Simulation summary

As3Sb (space group No. 6), +1.6% uniaxial strain along [001], other dimensions held
functional: DFT-PBEsol
E_strained − E_unstrained: 2.284 meV per atom
stress along the uniaxial loading direction (positive for tension): 1.904 GPa

InGaTe2, sheet
functional: DFT (LDA)
remark: doubtful
valence band maximum below the vacuum level: 5.49 eV

NiCu2 (space group No. 225)
functional: DFT (r2SCAN)
frequency of the lowest Γ-point optical mode (negative values denote imaginary frequencies): 183.3 cm^-1

PtPdTe4 (space group No. 14)
functional: rev-vdW-DF2
E_f: -0.28 eV atom⁻¹

neighborite (sodium magnesium fluoride), +0.75% biaxial strain in the (001) plane
functional: DFT (r2SCAN)
remark: without LO-TO splitting
highest Γ-point phonon frequency: 495 cm^-1

Ge2TeSe (space group Pmc21), -2.4% uniaxial strain along [100]
functional: B3PW91
theoretical direct gap E_g,dir: 1.452 eV

GaAsP2S6 (space group No. 4)
functional: HSE06@PBE
theoretical direct gap E_g,dir: 1.588 eV

TiCo2NiSi2 (space group No. 26), -3% uniaxial strain along [100]
functional: DFT-PBE
near-Fermi-level density of states (DOS, window half-width ≈ 0.4 eV): 0.665 states/eV per atom

TiWCr2C2 (space group No. 99), +0.75% uniaxial strain along [110]
functional: DFT-PBEsol
length of lattice vector a: 3.031 Å
lattice constant c: 6.991 Å
crystal density: 9.299 g/cc
average distance from each atom to its closest neighbor: 1.977 Å
shortest center-to-vertex distance in the W coordination polyhedron: 2.095 Å
largest W–ligand distance in the first coordination shell: 2.152 Å

tin diselenide (space group No. 72)
functional: PET-OMAD-S+D3(BJ) (machine-learned potential)
atomic volume: 28.3 Å3/atom
experiment: SnSe2 (P-3m1): volume = 25.74 Å³/atom (diffraction)

CsAgO (space group No. 139)
functional: PBE+D3(BJ)
directionally averaged hole effective mass (harmonic mean): 2.362 m_0

scandium (space group No. 166)
functional: DFT-PBEsol
near-Fermi-level density of states (DOS, window half-width ≈ 0.2 eV): 1.846 states/eV per atom
average band velocity magnitude at E_F: 2.079 10⁵ m/s

W2MoCrN4 (space group No. 156), +2% biaxial strain in the (10-10) plane
functional: DFT-PBE
remark: doubtful
theoretical band-gap energy: 0.00 eV

GaSc3O6 (space group No. 146), +2% biaxial strain in the (0001) plane
functional: r²SCAN+rVV10
electron effective mass m*: 2.02 m_0

Sn2Ge2S4TeSe3, two-dimensional crystal, -0.8% biaxial strain in its plane
functional: HSE03
remark: doubtful: the step to a band edge, which was taken from another method's bands, may not hold here
theoretical band-gap energy: 0.00 eV

PbAl2TiO6 (space group No. 121)
functional: DFT (r2SCAN)
remark: doubtful
electron effective mass m*: 1.53 m_0

Y2Sc2InN5 (space group No. 107), -2% biaxial strain in the (001) plane
functional: DFT-PBEsol
atomic volume: 12.6 Å3/atom

ordered Ta0.6Nb0.4C (space group No. 12)
functional: DFT-PBEsol
atomic volume: 11.0 Å3/atom

CdPbSe2 (space group No. 99)
functional: rev-vdW-DF2
atomic volume: 27.6 Å3/atom

ZnAlC (space group No. 216)
functional: MACE-MPA-0 (machine-learned potential)
frequency of the lowest Γ-point optical mode (negative values denote imaginary frequencies): 52.57 cm^-1

cadmium iodide (space group No. 137)
functional: r²SCAN+D4
electron effective mass m*: 0.26 m_0

Cd2VAsO7 (space group C2/m), +5.4% shear strain between [100] and [010]
functional: DFT (LDA)
average distance from each atom to its closest neighbor: 1.780 Å
shortest center-to-vertex distance in the Cd coordination polyhedron: 2.160 Å
largest Cd–ligand distance in the first coordination shell: 2.365 Å

zirconium germanate (space group No. 4)
functional: DFT-PBE
arithmetic mean of the Voigt and Reuss shear moduli: 56.52 GPa
VRH-averaged elastic modulus E: 153.3 GPa
Voigt-Reuss-Hill Poisson ratio ν_VRH: 0.356
longitudinal wave velocity of the polycrystalline aggregate: 6.627 km s⁻¹
polycrystalline transverse sound velocity: 3.135 km s⁻¹

K2MoCl3Br3 (space group No. 160), -2.25% uniaxial strain along [0001]
functional: DFT-PBE
net magnetization: 0.22 μB/atom